Ag₄Zn₂Si₂Se₃S₅ (P1)
functional: DFT-PBEsol
polycrystalline shear modulus in the Voigt-Reuss-Hill approximation: 20.44 GPa
E_VRH: 55.58 GPa
largest normal-mode wavenumber at the simulation cell's Brillouin-zone center: 502.6 1/cm
ΔH_mix relative to Ag₂ZnSiS₄ (Pmn21) and Ag₂ZnSiSe₄ (Pmn21): -0.038 meV per atom
VRH Poisson's ratio: 0.360
v_L (polycrystal): 4.347 km s⁻¹

CuAl2-type Zr₂Ni
functional: MACE-MPA-0 (machine-learned potential)
volume: 18.7 Å3/atom
experiment: volume = 18.32 Å³/atom (diffraction)

Ca₃Zn (Pm3̄m), on the lattice of Ca3Mg
functional: DFT-r2SCAN
remark: doubtful
min. optical phonon freq. at Γ (imag. as negative): 15.92 1/cm

CsRb₃H₄Se₄ (P1)
functional: DFT-HSE06
effective mass of electrons: 0.35 m_e

CaAgSi₃ (I4mm)
functional: DFT-PBEsol
ρ(300 K): 23.6 μΩ cm

Mg₅ZnO₆ (P4/mmm), +1% biaxial strain in the (001) plane
functional: PET-MAD-S 1.6 (machine-learned potential)
volume: 9.5 Å3/atom

KPbIrH₆ (P3m1)
functional: TASK
effective mass of electrons: 0.72 m_e

Mo₆B₃C (Amm2)
functional: MACE-MPA-0 (machine-learned potential)
min. optical phonon freq. at Γ (imag. as negative): 104.5 1/cm

YMoN₃ (Ama2)
functional: HSEsol
theoretical lowest direct band-gap energy E_dir: 2.280 eV

Cu2ZrTe3 (C2/m)
functional: DFT-r2SCAN
shortest Zr–neighbor distance in the first coordination shell: 2.760 Å
maximum first-shell bond length around zirconium: 3.151 Å

Ag5H4F (C2/m)
functional: DFT-r2SCAN
average distance from the Ag site to its 6 nearest neighbors: 2.291 Å

Y2MnRu3Si4 (C222)
functional: DFT-PBEsol
remark: doubtful: it relaxed to a cell whose proportions differ from the given one's by over 8%
bulk elastic modulus: 157 GPa